Calculated properties

[MACE-MPA-0 (machine-learned potential)] intermetallic W2IrCo5 [Amm2]: V/N = 12.2 Å^3/atom
[PBE+U] orthorhombic yttrium orthochromite, +2.4% shear deformation between [100] and [001] (remark: not the ground state): highest spin magnetic moment among all atomic sites = 2.914 μB; vs observed: unstrained YCrO3 (orthorhombic perovskite, Pnma): ordered moment 3 μB (for Cr, neutron diffraction)
[LDA] tungsten rhenium sulfide (WReS4) [P-6m2], at 3 GPa: net spin moment = 0.00 μB per atom
[GGA-PBEsol] full-Heusler Co2CrSi: formation energy from the elements = -0.36 eV per atom
[EAM (force field)] B11 CuTi, at 2 GPa (remark: without LO-TO splitting): maximum zone-center phonon frequency (no LO-TO splitting) = 276 cm⁻¹
[GGA-PBEsol] barium aluminum tantalate [P4/mmm]: V/N = 12.8 Å^3/atom
[GGA-PBE] strontium titanium niobium oxide (Sr2TiNbO6) [P4/mmm]: density of states within about 0.2 eV of the Fermi energy = 0.209 states/eV per atom
[GGA-PBEsol] 21R-carborundum: formation energy from the elements = 0.44 eV per atom; vs observed: SiC (phase not stated): formation enthalpy -65.3 kJ/mol (298 K, marked uncertain)
[GGA-PBEsol] sphalerite zinc telluride: a-axis length = 6.072 angstrom, ρ_calc = 5.726 g/cm³, average distance from each atom to its closest neighbor = 2.629 angstrom; vs observed: a = 6.101 Å (powder, X-ray diffraction), density 5.64 g/cm³ (zincblende)
[AM05] Ag9InGeBi [P3m1]: V/N = 18.4 Å^3/atom
[GGA-PBEsol] scandium aluminum nitride (Sc5Al2N7) [C2/m] (remark: doubtful: the gap is so narrow that the bands may be inverted): me* = 0.28 mₑ
[GGA-PBE] vanadium tin sulfide (VSnS4), 2D form, -0.75% in-plane biaxial strain: density of states within about 0.2 eV of the Fermi energy = 0.421 states/eV per atom, electron spin polarization in an energy window around EF = 61.31 %, highest spin magnetic moment among all atomic sites = 0.747 μB, ΔE vs. the undeformed cell = 1.170 meV/atom, mean normal membrane stress (tension positive) = -0.650 N/m